First-principles data

formula; symmetry; case; experiment; functional; remark; result
CsCdAuS2; Cmme; -; a = 6.583, b = 14.055, c = 6.037 Å (diffraction, on the paper's own axes); DFT-PBEsol; -; "lattice parameter a 6.554 Å; lattice parameter b 13.798 Å; lattice parameter c 6.078 Å"
matlockite-type SrClF; P4/nmm; -; bulk modulus = 53.7 GPa; rev-vdW-DF2; -; bulk modulus K 54 GPa
K4Si23; Pm-3n; -; a = 10.3 Å (single crystal); DFT (LDA); -; lattice parameter a 10.188 Å
ScNi; Pm-3m; -; volume = 15.94 Å³/atom (diffraction); DFT-PBE; -; volume 16 A^3/atom
Pb2O3; P21/c; -; -; SCAN; -; "lattice parameter a 7.587 Å; lattice parameter b 5.667 Å; lattice parameter c 7.856 Å; β angle 113.10 degrees"
zero-dimensional perovskite Cs4PbBr6; R-3c; -; Cs4PbBr6 (R-3c): highest zone-centre phonon = 126 cm⁻¹ (film, Raman spectroscopy); LAK; without LO-TO splitting; highest optical phonon frequency at Γ 125 cm⁻¹
1T-TiTe2; -; -; -; HSEsol; -; total magnetic moment per atom 0.0 Bohr magnetons per atom
Rb3Sb2Br9; P-3m1; on the r2SCAN+rVV10 structure; optical gap = 2.48 eV (at an unstated temperature); QSGW with the vertex; -; calculated Eg (direct) 3.43 eV
KYbSiS4; P21; -; volume = 24.10 Å³/atom (298 K, diffraction); r2SCAN+D3; -; volume 24 A^3/atom
low-temperature GeS2; Fdd2; -; GeS2 (phase not stated): band gap = 3.4 eV; DFT-HSE06; it relaxed far from the starting structure; calculated bandgap 3.6 eV
polydymite (Ni3S4); -; -; a = 9.48 Å; optB88-vdW; -; lattice parameter a 9.474 Å
B1 RbF; -; -; zone-centre LO phonon = 286 cm⁻¹ (NaCl structure, 80 K, inelastic neutron scattering); PBE0; -; "top Γ-point phonon frequency ν_max with the long-range dipole-dipole (LO-TO) correction 263 cm⁻¹; zone-center LO phonon frequency 263 cm⁻¹"